Calculated properties

Task: estimate the mBEEF result for MgTi₃N (Pm3̄m) (lattice fixed to that of MgZr₃N).
Answer: calculated energy band gap 0.00 eV

Task: estimate the DFT-PBEsol result for Ca4Pt (Pm-3m) (on the lattice of Ca4Ni) (remark: without LO-TO splitting).
Answer: highest phonon wavenumber at q = 0 (without LO–TO splitting) 245 cm-1

Q: What does Hartree-Fock+SOC give for Ca₂InSbO₆ (C2/m)?
A: The lowest optical phonon frequency at Γ (imaginary shown as negative) is 90.79 cm-1.

Q: What does BEEF-vdW give for Zr2Au4ZnAl (P-3m1)?
A: The N(E) within ~0.2 eV of E_F is 0.502 states/eV per atom.

Q: What does DFT-HSE06 give for Hf₂ZnCu (P4/mmm)?
A: The N(E) within ~0.2 eV of E_F is 0.804 states/eV per atom and the mean Fermi velocity ⟨v_F⟩ is 2.847 10⁵ m/s.

Task: estimate the r2SCAN+D3(BJ) result for Ba₄SbTe₂Br (I4/mmm).
Answer: lowest optical phonon frequency at Γ (imaginary shown as negative) 42.91 cm-1

Q: What does DFT-HSE06 give for Ga₂S₂Te (Cc) (+1.5% [100] uniaxial strain)?
A: The calculated energy band gap is 2.68 eV.

Q: What does DFT (LDA) give for NaYO₂ (P6₃/mmc)?
A: The static relative permittivity is 13.7.

Task: estimate the DFT (LDA) result for Al₂SeSBr₂ (P1̄) (remark: doubtful: it relaxed to a cell whose proportions differ from the given one's by over 8%).
Answer: B_0 18 GPa

Task: estimate the PBE0 result for Ba2CdF6 (Immm).
Answer: calculated minimum direct band gap 7.607 eV

Q: What does BEEF-vdW give for β-MoSi₂ (biaxially strained by +2.4% in the (101̄0) plane) (remark: without LO-TO splitting)?
A: The highest phonon wavenumber at q = 0 (without LO–TO splitting) is 388 cm-1.
In the lab, unstrained MoSi2 (I4/mmm) shows a highest zone-centre phonon of 440 cm⁻¹ (Raman scattering).

Q: What does DFT-r2SCAN give for GaSbO4 (F-43m) (remark: doubtful: two programs disagree under PBEsol; without LO-TO splitting)?
A: The highest phonon wavenumber at q = 0 (without LO–TO splitting) is 1013 cm-1.

Task: estimate the PBEsol+DMFT result for MnPt (Pmma).
Answer: long-time d-shell moment in the paramagnet (maximum over sites) 3.963 Bohr magnetons and maximum instantaneous local moment of a d shell 4.063 Bohr magnetons

Task: estimate the DFT-r2SCAN result for Pt₃In₄ (Cmmm).
Answer: heat of formation -0.52 eV/atom

Task: estimate the PBE0 result for Au₂CdSiTe₄ (I4̄2m).
Answer: calculated minimum direct band gap 0.982 eV

Task: estimate the DFT-r2SCAN result for LaPtBN (P4/nmm).
Answer: density ρ 10.29 g/cm^3, average nearest-neighbor distance 1.926 Å, unit-cell parameter a 3.838 Å, cell parameter along the c axis 7.864 Å and avg. NN distance at the Pt site (4 neighbors) 2.306 Å
Measurements on it find a = 3.824 Å.

Task: estimate the DFT-r2SCAN result for CaMg₂AsP (P3m1) (m/n superlattice, m = 1, n = 1).
Answer: Tr(κ_L)/3 at 300 K 6.248 W/(m·K), phonon thermal conductivity perpendicular to the c-axis at 300 K 6.881 W/(m·K), lattice thermal conductivity κ_L along c at 300 K 4.982 W/(m·K) and orientation-averaged phonon thermal conductivity at 300 K for isotopically pure material 6.361 W/(m·K)

Task: estimate the r2SCAN+D3(BJ) result for 1T-PtS2 (P-3m1).
Answer: unit-cell parameter a 3.552 Å, cell parameter along the c axis 5.088 Å, density ρ 7.743 g/cm^3, average nearest-neighbor distance 2.387 Å and avg. distance from S to its 3 NNs 2.387 Å
When it is measured, a = 3.54, c = 5.02 Å (CdI2 type (C6)) and the density is 7.66 g/cm³ (hexagonal, powder).

Task: estimate the DFT-r2SCAN result for Ta₂GaC MAX phase (P6₃/mmc) (biaxially strained by +2.4% in the (0001) plane) (remark: without LO-TO splitting).
Answer: highest phonon wavenumber at q = 0 (without LO–TO splitting) 642 cm-1

Task: estimate the SevenNet-l3i5 (machine-learned potential) result for MnCo2InGa2 (I4/mmm).
Answer: heat of formation -0.09 eV/atom

Task: estimate the r2SCAN+D4 result for InBPSb (Pmm2).
Answer: average volume per atom 21.1 Å³ per atom

Q: What does DFT-HSE06 give for TiCu₂Zn (F4̄3m)?
A: The calculated energy band gap is 0.00 eV.

Q: What does DFT-r2SCAN give for SrPdAl₃ (I4mm)?
A: The unit-cell parameter a is 4.354 Å, the cell parameter along the c axis is 11.02 Å, the density ρ is 4.371 g/cm^3, the average nearest-neighbor distance is 2.691 Å, the minimum first-shell distance around Al is 2.541 Å and the maximum first-shell bond length around aluminum is 3.079 Å.

Q: What does PBE0 give for Hf₂TiSiC₄ (P3m1) (pressure: 8 GPa)?
A: The calculated energy band gap is 2.26 eV.

Q: What does SCAN+rVV10 give for HfPt₂S₆ (C2/m)?
A: The average volume per atom is 20.3 Å³ per atom.

Q: What does MS1 give for AlNbO₄ (P2₁2₁2)?
A: The calculated minimum direct band gap is 2.991 eV.

Task: estimate the DFT-HSE06 result for RhPtGe (F4̄3m) (remark: without LO-TO splitting).
Answer: highest phonon wavenumber at q = 0 (without LO–TO splitting) 246 cm-1

Task: estimate the DFT-PBEsol result for W₂GaC (P6₃/mmc).
Answer: N(E) within ~0.2 eV of E_F 0.531 states/eV per atom, G_H 101.1 GPa, E_Hill 263.9 GPa, elastic stiffness coefficient c11 326.3 GPa, elastic stiffness coefficient c12 121.4 GPa and elastic stiffness coefficient c13 206.5 GPa

Task: estimate the HISS result for CuBi₂MnO₆ (C2/m) (remark: not the ground state).
Answer: calculated energy band gap 2.52 eV

Task: estimate the SevenNet-l3i5 (machine-learned potential) result for TaSi2C3 (I-4m2).
Answer: lowest optical phonon frequency at Γ (imaginary shown as negative) 119.0 cm-1

Q: What does LAK give for MnPbAl₂ (I4/mmm)?
A: The N(E) within ~0.2 eV of E_F is 0.358 states/eV per atom, the mean Fermi velocity ⟨v_F⟩ is 9.936 10⁵ m/s, the spin polarization ratio near the Fermi energy is 6.59 % and the largest on-site spin moment is 3.932 Bohr magnetons.

Task: estimate the DFT-PBEsol result for V₅Pt₃ (P4̄m2).
Answer: N(E) within ~0.2 eV of E_F 1.423 states/eV per atom, G_H 80.41 GPa, E_Hill 217.6 GPa, elastic stiffness coefficient c11 409.9 GPa, elastic stiffness coefficient c12 133.2 GPa and elastic stiffness coefficient c13 196.3 GPa